DFT results

Compound	Space group	System	Theory	Remark	Result	measured
Sc3BN4	P-6m2, no. 187	-	LAK	-	computed smallest direct gap 0.957 eV	-
CuAuBi2Te6	Cm, no. 8	ε_[001] = +1.6%, uniaxial	r2SCAN	-	computed smallest direct gap 0.329 eV	-
Bi4Ti3O12	I4/mmm, no. 139	at p = 2.5 GPa	HSE06	-	computed smallest direct gap 3.873 eV	-
Co4AsP3S4	Cm, no. 8	-	evGW0@r2SCAN	doubtful	computed smallest direct gap 1.322 eV	-
RbTiPO5	Pna21, no. 33	-	HSE06	-	computed smallest direct gap 4.824 eV	optical gap 3.22 eV (along c, polarized transmission)
C4H4GaI3N2	P-1	+1.6% biaxial strain in the (001) plane, other dimensions held	HSE06+D3(BJ)	-	computed smallest direct gap 3.379 eV	-
SrCaAg2AsP	P-3m1	+3% biaxial strain in the (0001) plane	HSE06	-	computed smallest direct gap 0.432 eV; E_strained − E_unstrained 20.22 meV atom⁻¹; mean biaxial stress (tension positive) 4.482 GPa	-
BeP2	P21/c, no. 14	+0.5% biaxial strain parallel to (010)	DSH	-	computed smallest direct gap 1.890 eV	-
AuCoO2	P63/mmc	-1.5% uniaxial strain along [0001]	HSE06	-	computed smallest direct gap 2.333 eV; E_strained − E_unstrained 3.364 meV atom⁻¹; σ (uniaxial, tension positive) -6.625 GPa	-
ordered Si0.5Sn0.5	I-4, no. 82	-0.8% biaxial strain parallel to (001)	GW (G0W0 from HSE06)	-	computed smallest direct gap 1.489 eV	-
K4Li2AlGaP4	I222, no. 23	at p = 4 GPa	PBE0	-	computed smallest direct gap 3.542 eV	-
AgGaO2	Pna21	-0.5% biaxial strain in the (100) plane	TM	-	computed smallest direct gap 0.409 eV	unstrained AgGaO2 (Pna21): band gap 2.19 eV (powder)